Calculated properties

MoO3-II (P21/m), -3% uniaxial strain along [100] by rev-vdW-DF2 → average volume per atom 12.6 Å³ per atom; vs observed: unstrained MoO3 (Pnma): volume 12.69 Å³/atom (diffraction)
COS (R3m), at 1.5 GPa by HSE06+D3 → average volume per atom 19.1 Å³ per atom